When Mn1 Pb2 Te4 in No. 166 is calculated with rev-vdW-DF2, the density of states N(E) averaged over approximately E<sub>F</sub> ± 0.2 eV is 0.493 states/eV per atom, the spin polarization around the Fermi energy is 55.31 % and the largest atomic spin magnetic moment is 3.603 μB.
We ran DFT-PBEsol on Fe2 O9 Ru1 Sr3 in No. 164 (biaxially strained by -1% in the (11-20) plane) and found that its atomic volume is 11 Å³ per atom.
When SiO2 in P6222 (-1.6% uniaxial strain along [0001]) is calculated with DFT (LDA), the atomic volume is 14 Å³ per atom. In the lab, unstrained SiO2 (P6222) shows a volume of 13.23 Å³/atom (diffraction).
When HfNiGa2 in Cmcm is calculated with DFT-HSE06, the theoretical band-gap energy is 0.0 eV.
We ran TM on SrLaAg2Si2 in Pmma (remark: doubtful: it includes the strain energy of another functional's geometry) and found that its formation energy per atom is -0.4 eV atom⁻¹.
We ran DFT-HSE06 on Ag1 S2 Te1 in No. 31 and found that its theoretical band-gap energy is 0.0 eV.
We ran r2SCAN+rVV10 on Cl1 N1 in No. 216 and found that its density of states N(E) averaged over approximately E<sub>F</sub> ± 0.2 eV is 0.963 states/eV per atom, its ⟨v<sub>F</sub>⟩ is 3.705 10⁵ m/s and its E − E(P-1) is 2842 meV per atom.
We ran rev-vdW-DF2 on Mo1 Se4 Te2 W2 in No. 156 (biaxially strained by -0.75% in the (0001) plane) and found that its harmonic mean of the directional hole effective masses is 0.692 m0, its E<sub>strain</sub> is 1.657 meV per atom and its average in-plane stress (σ<sub>xx</sub> + σ<sub>yy</sub>)/2 (tensile > 0) is -1.492 GPa.